DFT results

HSE06 run on ordered Cd0.25Zn0.75Se0.5Te0.5 in R3m, No. 160, +2.25% uniaxial strain along [11-20], other dimensions held finished: calculated VBM–CBM gap = 0.84 eV
HSE06 run on InGa2N3 in P3m1, No. 156 finished: calculated VBM–CBM gap = 1.57 eV
M05 run on ThNBr in P4/nmm finished: calculated VBM–CBM gap = 4.94 eV
HSE06 run on La2PtSi3 in C2, No. 5 finished: calculated VBM–CBM gap = 0.00 eV
TM run on Cu2GeS3 in Imm2 finished: calculated VBM–CBM gap = 0.00 eV [observed: Cu2GeS3 (Cc): band gap 1.59 eV (exciton photoluminescence)]
r²SCAN run on wurtzite AlP, at 1 GPa finished: calculated VBM–CBM gap = 2.29 eV [observed: AlP (zincblende, F-43m) at ambient pressure: band gap 2.45 eV (298 K, indirect)]
rVV10+SOC run on Na2RuBr6 in R-3, No. 148 finished: calculated VBM–CBM gap = 0.00 eV
PBEsol+SOC run on NbVP in P-62m, No. 189 finished: calculated VBM–CBM gap = 0.00 eV
r2SCANh run on SiTe2 in I-42d, No. 122, +1.6% uniaxial strain along [001] finished: calculated VBM–CBM gap = 1.83 eV
PBEsol run on InGaAs2 in Cmmm finished: calculated VBM–CBM gap = 0.00 eV [observed: Ga0.5In0.5As (alloy, F-43m): band gap 0.75 eV]
HSE06 run on GaAlAs2 in P2/m finished: calculated VBM–CBM gap = 0.68 eV
r²SCAN run on Mg2Sc2Au4B in I4/mmm, No. 139 finished: calculated VBM–CBM gap = 0.00 eV
HSE06 run on MnWV4 in F-43m, No. 216 finished: calculated VBM–CBM gap = 0.00 eV
TM run on SiC in Cm, No. 8, at 3 GPa finished: calculated VBM–CBM gap = 0.00 eV [observed: SiC (6H, P63mc) at ambient pressure: band gap 3.03 eV (300 K)]
HSE06 run on Rb2PdS2 in Immm, on the lattice of K2PdS2 finished: calculated VBM–CBM gap = 2.32 eV
DD-PBE0 run on β-C2H2O4, at 1 GPa finished: calculated VBM–CBM gap = 7.25 eV
optB88-vdW run on Pt2Co3 in R-3m, No. 166 finished: calculated VBM–CBM gap = 0.00 eV
PBEsol+SOC run on CaRuO4F in C2/m, No. 12 finished: calculated VBM–CBM gap = 0.00 eV
LDA run on ZrRuNiMg in F-43m, No. 216 finished: calculated VBM–CBM gap = 0.00 eV
HSE06 run on Ti2Ir3Ga in P4/mmm, No. 123 finished: calculated VBM–CBM gap = 0.00 eV
GAM run on CrCu4In in F-43m, No. 216 finished: calculated VBM–CBM gap = 0.00 eV
vdW-DF-cx run on MoRh2Zn in P4/mmm, No. 123 finished: calculated VBM–CBM gap = 0.00 eV
r2SCAN+SOC run on SnHg2ZnTe4 in P3m1, No. 156 (remark: doubtful: the gap is so narrow that the bands may be crossed or inverted) finished: calculated VBM–CBM gap = 0.03 eV
HISS run on Mo2Ru3Ni in P3m1, No. 156, +1.5% shear strain between [11-20] and [1-100] finished: calculated VBM–CBM gap = 0.00 eV